## Sr2Si2I (P63/mmc)
r²SCAN+rVV10 results
computed band gap: 0.00 eV

## defect chalcopyrite HgIn2Te4 (I-4)
hybrid DFT (HSE06) results
computed band gap: 1.29 eV
observed: band gap = 0.86 eV (defect chalcopyrite, 298 K, structure assignment uncertain)

## Zr2(CN2)N2 (P-3m1)
hybrid DFT (HSE06) results
computed band gap: 3.04 eV

## AuI2Br (I4/mcm)
hybrid DFT (HSE06) results
computed band gap: 1.09 eV

## Mg5Cd3Ta4O18 (P3)
r²SCAN+rVV10 results
computed band gap: 4.07 eV

## K2PtP2 (Cmcm)
r²SCAN+rVV10 results
computed band gap: 0.59 eV

## yttrium orthoaluminate (YAlO3) (Pnma)
DD-r²SCANH with spin-orbit coupling results
computed band gap: 8.63 eV

## Hg2WO2(TeO3)2 (C2/c)
hybrid DFT (HSE06) results
computed band gap: 4.22 eV

## BiCl3 (P-3)
hybrid DFT (HSE06) results
computed band gap: 4.56 eV

## LiB3N3Br (P-6)
hybrid DFT (HSE06) results
computed band gap: 5.19 eV

## BaCu2O2 (I41/amd)
hybrid DFT (HSE06) results
computed band gap: 2.60 eV

## rubidium hexaiodopalladate (Rb2PdI6) (I4/mmm)
HSE06 with spin-orbit coupling results
computed band gap: 0.62 eV

## Cs2PdI3Cl3 (R3m)
hybrid DFT (HSE06) results
computed band gap: 1.06 eV

## scheelite-type hafnium germanate
hybrid DFT (HSE06) results
computed band gap: 6.25 eV

## IrTe3 (R-3c)
hybrid DFT (HSE06) results
computed band gap: 0.00 eV

## LiLu2Ir (Fm-3m)
DFT-PBEsol results
computed band gap: 0.00 eV

## K2Pt3Te4 (Fmmm)
hybrid DFT (HSE06) results
computed band gap: 1.12 eV

## RbAuP (P41212)
r²SCAN+rVV10 results
computed band gap: 0.74 eV

## Sr2Au2O5 (P42/m)
hybrid DFT (HSE06) results
computed band gap: 0.75 eV

## WSi2N4 (R3m)
DD-r²SCANH with spin-orbit coupling results
computed band gap: 2.84 eV

## Sr2MgO2F2 (I4/mmm)
DD-r²SCANH with spin-orbit coupling results
computed band gap: 7.29 eV

## MoO3·2H2O (P21)
hybrid DFT (HSE06) results
computed band gap: 3.54 eV

## sodium trioxovanadate(V) (NaVO3) (Cc)
hybrid DFT (HSE06) results
computed band gap: 3.54 eV
observed: NaVO3 (C2/c): band gap = 3.1 eV (powder, 295 K, diffuse reflectance)

## Zr5ZnSn3 (P63/mcm)
DFT (r2SCAN) results
computed band gap: 0.00 eV

## TiNbH4 (P4/mmm)
DFT (r2SCAN) results
computed band gap: 0.00 eV

## elpasolite Cs2NaSbCl6
hybrid DFT (HSE06) results
computed band gap: 3.89 eV

## Rb3TlF6 (I4/mmm)
hybrid DFT (HSE06) results
computed band gap: 4.92 eV

## cesium tetrabromoaluminate (CsAlBr4) (Pnma)
DD-r²SCANH with spin-orbit coupling results
computed band gap: 7.42 eV

## bismuth tantalate (BiTaO4) (P2/c)
hybrid DFT (HSE06) results
computed band gap: 3.91 eV
observed: BiTaO4 (P-1): band gap = 2.77 eV (powder, UV-visible diffuse reflectance)

## SrLu2S4 (Pnma)
hybrid DFT (HSE06) results
computed band gap: 2.71 eV

## LiCuO2 (C2/m)
hybrid DFT (HSE06) results
computed band gap: 2.32 eV

## Rb3TaS4 (Pnma)
r²SCAN+rVV10 results
computed band gap: 3.18 eV